trigonal Hf2Zr3TaN6 (P3m1), -1.5% isotropic strain within the (0001) plane; DFT-r2SCAN; perpendicular strain ε_⊥ along the (0001) normal 0.836 %
ScGe2SbSe5, sheet, -1.5% biaxial strain in its plane; DFT-HSE06 (remark: doubtful); ionisation energy 4.7 eV
In8As5Sb3 (Pmm2), Pmm2 order with 54% unlike pairs; DFT-PBE; energy relative to the Pm ordering -1.339 meV per atom
tetragonal MnFePt6 (I4/mmm); DFT-PBE; calculated bandgap energy 0.0 eV
monoclinic LuScSi2O7 (C2/c), C2 configuration, 33% heteroatomic pairs; SevenNet-0 (machine-learned potential); G_VRH 64.36 GPa; VRH-averaged elastic modulus E 169.1 GPa; maximum zone-centre vibrational frequency of the computational cell 1092 cm⁻¹; ν_H 0.314; longitudinal wave velocity of the polycrystalline aggregate 7.056 km/s; polycrystalline shear wave velocity 3.674 km/s
2H delafossite CuAlO2; DFT-PBEsol (remark: doubtful); direction-averaged hole mass m_h (harmonic mean) 5.004 m₀ [experiment: CuAlO2 (delafossite 3R, R-3m): hole mass = 0.6 m_e (single crystal, in the basal plane, 300 K, ARPES)]
CsSnCl2Br (P4/mmm), +2% biaxial strain in the (001) plane; DFT-r2SCAN; volume per atom 38 Å3/atom
tetragonal ordered Al0.5In0.5Sb (P-4m2); DFT-PBE; calculated bandgap energy 0.7 eV
AlGa3P4 (P-43m), -1.2% biaxial strain in the (001) plane; PET-MAD-S 1.6 (machine-learned potential); volume per atom 20 Å3/atom
γ-CuBr (F-43m), +1% isotropic strain within the (001) plane; rev-vdW-DF2; volume per atom 23 Å3/atom [experiment: unstrained CuBr (F-43m): volume = 23.09 Å³/atom (diffraction)]
bcc Fe; DFT-PBEsol; electronic density of states near the Fermi level (within about 0.2 eV) 0.967 states/eV per atom; Fermi velocity averaged over the Fermi surface 3.990 10⁵ m/s; spin polarisation near the Fermi level 47.16 %; maximum site-projected spin moment 2.201 μ_B; G_VRH 101.9 GPa; VRH-averaged elastic modulus E 265.8 GPa [experiment: ordered moment = 2.2 μB (for Fe, by neutron scattering), shear modulus = 82.2 GPa (averaged from the elastic constants by Kröner's method, at room temperature, by resonant ultrasound spectroscopy, on a single crystal), Young's modulus = 211 GPa (bcc)]
BaZrAu4Al4 (P4mm); DFT-r2SCAN; electronic density of states near the Fermi level (within about 0.2 eV) 0.471 states/eV per atom
cubic CuPtMn2 (F-43m); DFT-PBEsol (remark: not the ground state; doubtful); electronic density of states near the Fermi level (within about 0.2 eV) 0.555 states/eV per atom; spin polarisation near the Fermi level 46.37 %
hexagonal close-packed Pt; DFT-PBEsol (remark: doubtful: it includes the strain energy of another functional's geometry); structural energy difference ΔE relative to the fcc phase 62.59 meV per atom
monoclinic ordered In0.8Al0.2P (Cm), uniaxial [010] strain of -2.25%, laterally clamped; DFT-PBEsol; avg. NN distance r_NN 2.453 Å; minimum distance from P to its nearest neighbors 2.359 Å; longest P–neighbour distance in the first coordination sphere 2.541 Å
monoclinic NaAgGa8 (C2/m); DFT-PBEsol; ΔE_f 0.0 eV/atom